optB86b-vdW gives cementite (Fe3C) (Pnma) a lattice constant a of 4.989 Å, a lattice constant b of 6.680 Å and a lattice constant c of 4.441 Å. In experiments on it, a = 5.084, b = 6.747, c = 4.514 Å (180 K, diffraction, on the paper's own axes).

r2SCAN+rVV10 predicts that AuHf₂ (I4/mmm) has a lattice constant a of 3.215 Å and a lattice constant c of 11.638 Å. Experiment gives it a = 3.231, c = 11.606 Å (C11b).

HSEsol predicts that SnBa₂CsS₄Cl (P2₁/c) has a lattice constant a of 9.915 Å, a lattice constant b of 8.790 Å, a lattice constant c of 12.475 Å and a cell angle β of 90.90 degrees.

r2SCAN0 gives α-AlCe₃ a lattice constant a of 7.197 Å and a lattice constant c of 5.446 Å. Measurements on it find a = 7.04, c = 5.451 Å (α, hexagonal).

HSE06+D3 gives D024 Pd₃Ti a lattice constant a of 5.407 Å and a lattice constant c of 8.824 Å. Measurements on it find a = 5.489, c = 8.964 Å (DO24).

PBE+D3 predicts that YB₄ (P4/mbm) has a lattice constant a of 7.049 Å and a lattice constant c of 3.986 Å. Measurements on it find a = 7.09, c = 4.01 Å (tetragonal D1e).

LDA gives B1 BaTe a lattice constant a of 6.866 Å. Experimentally, it has a = 6.99 Å (rock-salt, 298 K).

optB86b-vdW gives cubic Tl₂O₃ a lattice constant a of 10.680 Å. As measured, Tl2O3 (Ia-3) has a = 10.539 Å (powder, 295 K, X-ray diffraction).

PBEsol gives β-PbO₂ (P4₂/mnm) a lattice constant a of 4.998 Å and a lattice constant c of 3.409 Å. As measured, it has a = 4.93, c = 3.37 Å (rutile).

r2SCANh gives cubic perovskite MnKF₃ (Pm-3m) a lattice constant a of 4.172 Å. Experimentally, it has a = 4.19 Å.

RPBE predicts that LaSbS2Br2 (P21/c) (remark: it relaxed far from the starting structure) has a lattice constant a of 8.815 Å, a lattice constant b of 9.543 Å, a lattice constant c of 21.925 Å and a cell angle β of 102.58 degrees.

BEEF-vdW predicts that L12-ordered IrMn₃ has a lattice constant a of 3.719 Å. In the lab, it shows a = 3.82 Å (cubic, paramagnetic state).